(001) Al3Zr2 surface (space group Fdd2) by DFT-r2SCAN -> specific surface energy 2.06 J/m^2
La4Te3 (space group Cmmm) by DFT-PBEsol -> electrical resistivity due to phonon scattering at 300 K along the least resistive direction, with spin-orbit interaction 51.21 micro-ohm cm, electrical resistivity anisotropy ratio (max/min) including spin-orbit coupling 1.82, phonon-limited resistivity at 77 K from the Ziman formula, including spin-orbit coupling 14.08 micro-ohm cm, temperature coefficient of the phonon-limited resistivity at 300 K with spin-orbit coupling 0.343 % per K, Drude momentum relaxation time at T = 300 K including spin–orbit interaction 14.4 fs, plasma frequency (PBEsol+SOC) 2.26 eV
Cu2MnSiS4 (space group Pmn21) by DFT-r2SCAN -> formation energy from the elements -0.71 eV atom⁻¹
AcN (space group P63mc) by AMSET without the carriers' screening of phonons (r2SCAN's bands fitted to HSE06's, with spin-orbit coupling) -> relative contribution of polar optical phonons to hole scattering in the pure crystal at 600 K 83 %, AMSET p-type PF_best/PF_worst at 600 K and the optimal doping for the best axis 1.3, peak thermoelectric power factor (PF) for holes along the most favorable axis calculated with AMSET at 600 K 8.8 μW/(cm K²), AMSET electrical conductivity at 600 K for a hole concentration of 10¹⁹ cm⁻³ 10 S/cm, hole mobility at p = 10¹⁹ cm⁻³ and 600 K (AMSET) 6 cm²/Vs
AlMg2Zn3 (space group R-3m) by DFT-r2SCAN -> volume per atom 16.6 Å³ per atom
CdCu2GeSTe3 (space group Cm) by Boltzmann equation in r2SCAN+rVV10 -> off-diagonal share of the lattice thermal conductivity at 300 K from r2SCAN Boltzmann transport 1.77 %, ratio of the largest to the smallest principal lattice thermal conductivity at 300 K in r2SCAN with van der Waals interactions 1.26, κ_lat along the lowest-conductivity axis (T = 300 K, r2SCAN+rVV10) 3.37 W/(m·K), average frequency-normalised phonon broadening at 300 K from r2SCAN including dispersion interactions 2.1 %, average κL at 300 K (BTE, r2SCAN) 3.87 W/(m·K)
indium(III) phosphide by r2SCAN+rVV10 -> volume per atom 25.5 Å³ per atom [experiment: volume = 25.27 Å³/atom (diffraction)]
(210) Mo7Tc surface (space group P4/mmm) by DFT-r2SCAN -> specific surface energy 3.32 J/m^2